DFT results

Compound; Space group; Case; Functional; Remark; Result; measured
boron monophosphide; P-6m2, No. 187; -; optB86b-vdW; -; computed direct gap E_g,dir 0.812 eV; BP (F-43m): smallest direct gap 4.25 eV (film, photo- and electroreflectance)
Fe₂CoNi; P4/mmm, No. 123; (110) face, film thickness 6.1 Å; GGA-PBEsol; -; "density of electronic states g(E) within roughly 0.2 eV on either side of the Fermi level 0.909 states/eV per atom; spin polarization near E_F -60.48 %; maximum spin magnetic moment on a single atom 2.877 μB"; -
MoTaTe₄; P-6m2, No. 187; neutral Te vacancy (V_Te) (next to 3 Mo), supercell size: 24 atoms, reference: pure elements; GGA-PBE; doubtful: it includes the strain energy of another functional's geometry; energy of formation 2.78 eV; -
W₂MoS₃Se₃; Cm, No. 8; 2D sheet, layer count 1; HSE06@PBE; -; computed direct gap E_g,dir 2.302 eV; -
Ti₃VO₈; Cm, No. 8; -; GGA-PBE; -; "polycrystalline transverse sound velocity 3.942 km s⁻¹; Debye temperature (elastic) 576.1 K"; -
TiCoCuAl; P4mm; (110) surface, 4.0 Å film; SevenNet-0 (machine-learned potential); -; E_surf 1.56 J/m2; -
B1 magnesium selenide; -; (110) face, film thickness 3.9 Å; HSE06@PBE; -; computed direct gap E_g,dir 2.607 eV; bulk MgSe (zinc blende, F-43m): band gap 4.05 eV (300 K)
TiSTe; P3m1, No. 156; 2D sheet, 2-layer; r²SCAN+D3(BJ); -; cleaving energy 0.42 J/m2; -
Sn2GeSi; R-3m; Ga substituting for Ge, 25% Ga; GGA-PBEsol; -; "lattice constant a 4.230 angstrom; unit-cell edge length c 42.77 angstrom; doped-site bond distance d_avg, averaged over the 4 nearest neighbours 2.616 angstrom; relative change in mean atomic volume -0.433 %"; -
ScInGa₂O₆; P-3m1, No. 164; Al on the Ga site (Al_Ga), 1 out of 6; PET-OMat-S (machine-learned potential); -; substitution energy E_sub -2.86 eV; -
PtPdGeSi; Pmn2₁, No. 31; Ga on the Ge site (Ga_Ge), with 25% gallium; r²SCAN; -; "lattice constant a 3.559 angstrom; cell length b 5.713 angstrom; unit-cell edge length c 6.116 angstrom; doped-site bond distance d_avg, averaged over the 8 nearest neighbours 2.673 angstrom; relative change in mean atomic volume -0.619 %"; -
R8 germanium; -; (11-20) face, 7.4-Å-thick slab passivated with hydrogen; GGA-PBE; -; electron affinity (EA) 3.49 eV; -